Simulation summary

Formula, Symmetry, System, Method, Remark, Result, lab value
tetragonal CuNiCo, "I4mm, tetragonal", -, AM05, -, formation energy per atom 0.07 eV/atom, -
orthorhombic ordered Sc0.6In0.4N, "Immm, orthorhombic", -, DFT-LDA, doubtful, CBM effective mass 0.46 mₑ, -
AlBN2, P-4m2, -3% uniaxial strain along [100], DFT (PBEsol), -, E(ε) − E(0) 12.77 meV per atom; σ_uniaxial (tensile > 0) -17.35 GPa, -
HfZrAl4, F-43m, -, DFT (PBEsol), doubtful, electron-phonon coupling constant λ 0.082; electron mean free path at room temperature 25.82 nm, -
trigonal Au7Cu2, "P-31m, trigonal", -, PET-OMat-S (machine-learned potential), -, bulk modulus K 134 GPa, -
monoclinic zinc, "C2/m, monoclinic", -, DFT (r2SCAN), -, density 7.506 g/cm^3; nearest-neighbor distance averaged over all atoms 2.581 angstrom; lattice constant a 5.161 angstrom; cell parameter along the b axis 2.635 angstrom; c 6.800 angstrom; β angle of the conventional unit cell 110.2 °, "Zn (hcp, P63/mmc): density = 7.1 g/cm³ (298 K)"
tetragonal Al2SrTe4, "I422, tetragonal", -1.5% biaxial strain parallel to (001), DFT (r2SCAN), -, frequency of the lowest Γ-point optical mode (negative values denote imaginary frequencies) 41.13 cm-1; average high-frequency dielectric constant 6.583; polarization-averaged long-wavelength refractive index 2.566, -
MoCuNi2, I4/mmm, -, DFT (PBEsol), doubtful, c-axis Drude plasma frequency 3.118 eV, -
monoclinic ordered Sn0.5Ge1.5C, "Cm, monoclinic", -, DFT (PBEsol), -, bulk modulus K 93 GPa, -
hexagonal Pd5Mo, "P-62m, hexagonal", -, EAM (force field), -, volume per atom 15.4 Å³ per atom, -
monoclinic TiCs2Cl4Br2, "C2/m, monoclinic", -, DFT (PBEsol), -, static relative permittivity 8.9, -
rhombohedral ordered Ba0.25Ca0.75Ge2, "R32, rhombohedral", -, PET-MAD-S 1.6 (machine-learned potential), without LO-TO splitting, highest-frequency Γ mode without LO–TO splitting 242 cm-1, -
trigonal TiAsPO6F2, "P3m1, trigonal", -, r2SCAN+D3(BJ), -, volume per atom 13.2 Å³ per atom, -
Ni3SnN, Pm-3m, -, MACE-MPA-0 (machine-learned potential), -, volume per atom 11.9 Å³ per atom, -
tetragonal In2S2Te, "I41md, tetragonal", -, PET-MAD-S 1.6 (machine-learned potential), -, G_H 12.16 GPa; Hill Young's modulus E_H 30.04 GPa; elastic stiffness coefficient c11 39.03 GPa; elastic stiffness coefficient c12 9.73 GPa; elastic stiffness coefficient c13 10.26 GPa; elastic stiffness coefficient c33 32.51 GPa, -
rhombohedral Sn2NiBa, "R-3m, rhombohedral", -, GAM, -, DOS near E_F (about ±0.2 eV) 0.453 states/eV per atom; average band velocity magnitude at E_F 5.469 10⁵ m/s, -
SiC, P42/mnm, -, DFT (r2SCAN), -, lattice constant a 5.287 angstrom; c 3.075 angstrom; density 3.098 g/cm^3; nearest-neighbor distance averaged over all atoms 1.859 angstrom; shortest bond length from C to its first coordination sphere 1.859 angstrom; d_max from C to its first coordination shell 1.906 angstrom, "SiC (hexagonal, P63mc): density = 3.16 g/cm³"
trigonal PbRaTeO6, "P312, trigonal", -, DFT (PBEsol), -, G_H 31.83 GPa; Hill Young's modulus E_H 84.21 GPa; elastic stiffness coefficient c11 159.6 GPa; elastic stiffness coefficient c12 88.20 GPa; elastic stiffness coefficient c13 45.36 GPa, -
orthorhombic hafnium digermanide, "Fddd, orthorhombic", -, hybrid DFT (HSE06), -, DOS near E_F (about ±0.2 eV) 0.275 states/eV per atom, -
monoclinic W2TaN3, "Cm, monoclinic", -, hybrid DFT (HSE06), -, calculated electronic band gap 0.00 eV, -
tetragonal Cu2LuLaO2Se2, "P4mm, tetragonal", -1% biaxial strain parallel to (100), DFT (PBEsol), -, volume per atom 16.1 Å³ per atom, -
perovskite lanthanum scandate, -, uniaxial strain ε = +1.2% along [010], evGW0@r2SCAN, -, calculated electronic band gap 7.11 eV, unstrained LaScO3 (Pnma): band gap = 6.0 eV (onset of optical conductivity)
rhombohedral AgBr3, "R-3m, rhombohedral", -, DFT (PBEsol), -, frequency of the lowest Γ-point optical mode (negative values denote imaginary frequencies) 51.02 cm-1, -
orthorhombic ordered Hf0.5Ti0.5N, "Pmma, orthorhombic", -, DFT (r2SCAN), -, volume per atom 10.7 Å³ per atom, -
rock-salt zinc sulfide, "Fm-3m, cubic", -, TM, -, DOS near E_F (about ±0.2 eV) 0.160 states/eV per atom; average band velocity magnitude at E_F 3.019 10⁵ m/s, -
trigonal SnGeSi4, "P3m1, trigonal", -, GFN1-xTB (tight binding), -, frequency of the lowest Γ-point optical mode (negative values denote imaginary frequencies) 28.23 cm-1, -
orthorhombic ordered Rb0.6K0.4I, "Immm, orthorhombic", -, DFT (PBEsol), -, formation energy per atom -1.58 eV/atom, -
Mg3CdO4, Cmmm, -, WC, -, CBM effective mass 0.28 mₑ, -
tetragonal NbLa2AsO8, "I-4m2, tetragonal", +2% biaxial strain parallel to (100), GW (G0W0@HSE06), -, calculated electronic band gap 6.90 eV, -
tetragonal FeTa5, "P4/mmm, tetragonal", "+2.4% equibiaxial strain in (100), other strain components zero", mBEEF, -, calculated electronic band gap 0.00 eV, -
Al3PAs2, Imm2, -1.5% biaxial strain in the (001) plane, DFT (PBEsol), -, calculated minimum direct band gap 1.425 eV, -
tetragonal CdHf5, "P4/mmm, tetragonal", uniaxial strain ε = +2% along [100], DFT (r2SCAN), -, DOS near E_F (about ±0.2 eV) 1.115 states/eV per atom; E(ε) − E(0) 2.964 meV per atom; σ_uniaxial (tensile > 0) 2.103 GPa, -